DFT results

Crystal  Space group  System  experiment  Theory  Remark  IP [eV]
Sb2Se3  Pnma  sheet, 4 layers  Sb2Se3 (orthorhombic, Pbnm setting, Pnma): ionisation energy = 5.13 eV ((100) face, XPS valence band edge and secondary electron cut-off)  hybrid DFT (HSE06)  -  5.36
trigonal AlInN2(11-20) slab  P3m1, no. 156  d_slab = 6.6 Å  -  HSE06@PBE  -  6.20
cubic Cl2Pb(110) slab  Fm-3m, no. 225  d_slab = 7.3 Å  -  DFT-PBEsol  -  6.44
AlGaN2  -  slab cut parallel to the (11-20) plane, with a thickness of about 8 Å  -  RPBE  -  5.58
Mo3WS4Se4  R3m  sheet, 1 layer  -  r2SCAN+D3(BJ)  doubtful  5.44
monoclinic PtSSe  P2_1/m, no. 11  2D sheet, number of layers: 2  -  PBE+D3(BJ)  -  5.12
BiSbSe2Te  -  sheet  -  PBE+D3  -  5.53
Pb2TeS  R-3m  (11-20) surface, 8.9 Å film  -  DFT (LDA)  -  5.02
trigonal CuOTeY(11-20) slab  P3m1, no. 156  d_slab = 8.0 Å  -  DFT-PBE  -  4.22
hexagonal Ga2SeTe  P6_3mc, no. 186  2D sheet, 1 ML  -  revTPSS  doubtful  5.16
beta-Ga2O3(100) slab  -  d_slab = 17.9 Å  -  PBE0@PBE  -  8.78
trigonal CdMgSSe(11-20) slab  P3m1, no. 156  d_slab = 4.2 Å  -  DFT-PBE  -  6.33